Computed values

- In<sub>4</sub>La<sub>3</sub>Ge in I4/mcm, tetragonal, Sb at the Ge position, sublattice concentration 1/4: GGA-PBEsol substitution energy E<sub>sub</sub> -0.88 eV
- TiWSiC<sub>3</sub> in P3m1, trigonal, N at the C position (next to 1 Ti and 3 W), sublattice concentration 1/12: MS-PBEl DOS within ~0.4 eV of E<sub>F</sub> 0.296 states/eV per atom
- SrGeV<sub>2</sub>O<sub>8</sub> in C2/m, monoclinic, (100) surface, 4.2 Å thick film: MGGAC calculated bandgap 1.32 eV
- CrTi<sub>2</sub>Zr<sub>2</sub>N<sub>5</sub> in I4mm, tetragonal, (110) surface, 6.6 Å thick film: HSE (remark: not the ground state) DOS within ~0.2 eV of E<sub>F</sub> 0.193 states/eV per atom, spin polarization near the Fermi level -1.66 %, maximum atom-resolved spin moment 3.087 μ_B
- Ni<sub>2</sub>CoSe<sub>4</sub> in C2/m, monoclinic: HSE calculated bandgap 0.00 eV
- Ti2Ni2Zn3 in R-3m, Pt substituting for Ni, 1 in 8: PET-OMat-S (machine-learned potential) substitution energy E<sub>sub</sub> -0.92 eV
- PdAs2O6 in P-31m, (11-20) surface, 7.4 Å film: GGA-PBEsol EA 6.44 eV
- SnPb<sub>3</sub>S<sub>4</sub> in P2<sub>1</sub>/m, monoclinic: HSE calculated bandgap 1.21 eV
- Y2ZnSn in P21/m, (010) surface, 4.2 Å film: HSE work function Φ 3.01 eV
- NiPt<sub>3</sub>Ca<sub>2</sub>Si<sub>4</sub> in P-4m2, tetragonal, neutral vacant Si site (site 3 of 3), supercell of 30 atoms: GGA-PBEsol DOS within ~0.4 eV of E<sub>F</sub> 0.468 states/eV per atom
- MnFe2ZnN in P4/mmm: r²SCAN DOS within ~0.4 eV of E<sub>F</sub> 0.506 states/eV per atom, spin polarization near the Fermi level -64.81 %, shear modulus (VRH average) 61.53 GPa, E<sub>Hill</sub> 165.1 GPa, elastic stiffness constant C<sub>11</sub> 327.1 GPa, elastic stiffness constant C<sub>12</sub> 151.4 GPa
- Sn<sub>2</sub>ZrS<sub>5</sub>Se in Cm, monoclinic, 2D sheet, 2-layer-thick film: TASK E<sub>vac</sub> − E<sub>VBM</sub> 6.57 eV
- YSr<sub>2</sub>SbO<sub>6</sub> in R-3, rhombohedral, (11-20) surface, 5.9 Å thick film: HSE calculated direct band gap 3.967 eV
- ZrSc<sub>2</sub>YSb<sub>2</sub> in I4mm, tetragonal: r²SCAN a 4.224 Å, unit cell dimension c 16.16 Å
- Rb2SrCdAs2 in P-4m2, neutral Rb vacancy, 24-atom cell: DD-r²SCANH net spin magnetic moment per cell 1 μ_B, maximum atom-resolved spin moment 0.337 μ_B
- MoW<sub>2</sub>Nb<sub>2</sub>Ta in Amm2, orthorhombic, (010) surface, 4.5 Å thick film: r²SCAN γ<sub>surf</sub> 2.86 J m⁻²
- D022 NbAl3 in I4/mmm, neutral Nb vacancy, 36-atom cell: optB86b-vdW DOS within ~0.4 eV of E<sub>F</sub> 0.221 states/eV per atom
- AlInSe<sub>2</sub> in P-1, triclinic, (010) surface, 20.2 Å thick film: GGA-PBEsol E<sub>vac</sub> − E<sub>VBM</sub> 5.05 eV
- pyrite-type palladium pernitride, Ru at the Pd position, sublattice concentration 1/16: optB88-vdW calculated HOMO-LUMO gap 0.000 eV
- Rh<sub>3</sub>Cr in Pm-3m, cubic: r²SCAN DOS within ~0.2 eV of E<sub>F</sub> 0.934 states/eV per atom, average Fermi velocity 5.272 10⁵ m/s, spin polarization near the Fermi level 23.06 %, maximum atom-resolved spin moment 2.694 μ_B
- Zn<sub>2</sub>AuMg<sub>5</sub> in Fmmm, orthorhombic, neutral vacant Mg site (6-fold site), supercell of 32 atoms: r²SCAN mean outward NN displacement Δr around the defect -0.536 Å, maximum atomic displacement in the host lattice 2.727 Å
- Zn<sub>2</sub>AgBO<sub>4</sub> in I-42m, tetragonal: LAK (remark: doubtful: it includes the strain energy of another functional's geometry) E<sub>f</sub> -1.74 eV atom⁻¹
- TiAuAl in F-43m, Hg substituting for Al, 1 in 8: GGA-PBEsol substitution energy E<sub>sub</sub> 1.43 eV
- TiAu2Cu in P4/mmm: PET-OMat-S (machine-learned potential) average volume per atom 16.1 Å³ per atom
- Sn<sub>4</sub>Ni in P4/nbm, tetragonal, (100) surface, 9.4 Å thick film: GGA-PBEsol DOS within ~0.2 eV of E<sub>F</sub> 0.471 states/eV per atom
- In<sub>2</sub>PAs in Pmm2, orthorhombic, neutral In-on-P antisite defect (site 2 of 3), supercell of 32 atoms: BEEF-vdW (remark: doubtful: the moment doesn't fit the electron count, so bands are partly filled on this k-mesh) calculated HOMO-LUMO gap 0.000 eV
- TeO3 in R-3c, Se substituting for Te, 1 in 8: RS-DDH calculated width of the largest electronic gap close to E<sub>F</sub> 3.173 eV, calculated HOMO-LUMO gap 3.173 eV; vs experiment: undoped TeO3 (VF3-type rhombohedral (phase I, beta-TeO3), R-3c): band gap 3.25 eV (powder)
- AgCu<sub>3</sub>Ni<sub>4</sub>Co<sub>4</sub>Al<sub>4</sub> in Immm, orthorhombic: HSE (remark: doubtful) average volume per atom 12.4 Å³ per atom
- Ga7P2As5 in Cm, neutral As vacancy (site 5 of 5), 28-atom cell, from the pure elements: PET-OMat-S (machine-learned potential) defect formation energy 2.94 eV
- Zr4NiCu in I422, Nb substituting for Zr, 1 in 16: HSE (remark: doubtful: the cells may differ in a second way, such as a distortion that only some of them made, so their differences needn't come from the stated change) DOS within ~0.4 eV of E<sub>F</sub> 0.786 states/eV per atom
- CuPt<sub>14</sub>Ta in P4/mmm, tetragonal: r²SCAN a 5.538 Å, unit cell dimension c 7.921 Å
- Rh<sub>3</sub>Ta<sub>2</sub> in Fdd2, orthorhombic, (010) surface, 13.1 Å thick film: OFR2 (remark: doubtful: it includes the strain energy of another functional's geometry) γ<sub>surf</sub> 2.90 J m⁻²